DFT results

r²SCAN+U predicts that NaCaCuFeO4 (Pmmm) has a magnetic moment of 0.0 μB/atom. DFT-r2SCAN gives YScGe (I4/mmm) a density of 4.92 g/cm³, an energy above competing phases of -31 meV/atom, a cohesive energy of 4.86 eV/atom and a states at Fermi level of 0.53 per eV per atom. DFT-r2SCAN gives CsTcO4 (Pnma) a density of 4.02 g/cm³, an energy above competing phases of -155 meV/atom and a cohesive energy of 4.91 eV/atom. the Hubbard-I limit (on PBEsol, with multiplets scaled to measurement) predicts that BaTbAgS3 (C2/m) has a f ion's valence in the Hubbard-I limit of 3 and an energy to bring an electron from the filled bands into the f shell, in the Hubbard-I limit of 4.4 eV. DFT-PBE predicts that BaCuSb (P6_3/mmc) has a density of 6.04 g/cm³, an energy above competing phases of -43 meV/atom, a cohesive energy of 3.42 eV/atom and a states at Fermi level of 0.088 per eV per atom. DFT-r2SCAN gives NaAuHfF6 (P-6) a density of 7.85 g/cm³ and a cohesive energy of 4.79 eV/atom. r²SCAN with spin-orbit coupling in second variation predicts that Mg2AlCr3O8 (R-3m) has an orbital moment of the most magnetic atom in r2SCAN of -0.023 μB. DFT-r2SCAN predicts that K3OCl (R-3c) has a volume of 27 Å³/atom.